First-principles data

| compound | space group | system | method | remark | result | measured |
|---|---|---|---|---|---|---|
| SnGe2O6 | #5 | - | rigid-ion Morse (force field) | - | lowest optical phonon at the zone centre (negative if imaginary) 76.45 cm⁻¹ | - |
| Zn3HgMgS5 | #160 | - | PBE | - | lattice constant a 3.952 Å; lattice constant c 48.83 Å; density 4.385 g/cm³; mean distance to the nearest neighbour 2.389 Å | - |
| GaB3N2P2 | #160 | - | rev-vdW-DF2 | - | volume 10.3 Å³/atom | - |
| GeBiSbTe4 | R3m | -1.5% biaxial strain in the (0001) plane, other dimensions held | rev-vdW-DF2 | - | mean distance to the nearest neighbour 3.003 Å; shortest distance from Bi to its first shell of neighbours 3.076 Å; longest distance from Bi to its first shell of neighbours 3.201 Å | - |
| Fe2Al3Si | Fd-3m | - | PBE | - | magnetic moment 0.00 μB/atom | - |
| Ru2PbSrO6 | #121 | - | r2SCAN+rVV10 | - | theoretical band gap 0.00 eV | - |
| Ta2O5 | Pmm2 | - | PBE | - | volume 12.7 Å³/atom | Ta2O5 (Pmmm): volume 12.73 Å³/atom (diffraction) |
| Ba2ZnBi2 | Ibam | - | PBE+D4 | doubtful: it includes the strain energy of another functional's geometry | formation energy -0.69 eV/atom | - |
| GeSi2C2Sn | Cm | +0.5% uniaxial strain along [010] | r2SCAN | - | density of states within about 0.2 eV of the Fermi level 0.042 states/eV per atom; energy relative to the unstrained cell 0.213 meV/atom; uniaxial stress, positive in tension 1.041 GPa | - |
| MnCr3Si4 | #146 | +0.8% (0001) biaxial strain | LDA | - | lattice constant a 6.426 Å; lattice constant c 7.715 Å; density 5.837 g/cm³; mean distance to the nearest neighbour 2.272 Å; shortest distance from Cr to its first shell of neighbours 2.289 Å; longest distance from Cr to its first shell of neighbours 2.787 Å | - |
| ScGaN2 | P-3m1 | - | PBE | - | density 5.552 g/cm³; mean distance to the nearest neighbour 2.194 Å; lattice constant a 3.123 Å; lattice constant c 15.15 Å; mean distance from the Ga site to its 6 nearest neighbours 2.175 Å | - |
| BeGeCTe | #24 | -0.8% [100] uniaxial strain | PET-OMAD-S (machine-learned potential) | - | energy relative to the unstrained cell 0.296 meV/atom; uniaxial stress, positive in tension -0.705 GPa | - |
| germanium | #139 | - | Tersoff (force field) | - | bulk modulus 68 GPa | Ge (diamond, Fd-3m): bulk modulus 75 GPa (single crystal, adiabatic) |
| PbSnS2 | #123 | - | MACE-MPA-0 (machine-learned potential) | - | lowest optical phonon at the zone centre (negative if imaginary) -102.8 cm⁻¹ | - |
| Pb2HfTiO6 | Pmm2 | +1.6% biaxial strain in the (001) plane | PBEsol | - | energy relative to the unstrained cell 4.861 meV/atom; mean in-plane stress, positive in tension 3.864 GPa | - |
| copper gallium oxide | #156 | - | HSEsol | - | magnetic moment 0.03 μB/atom | - |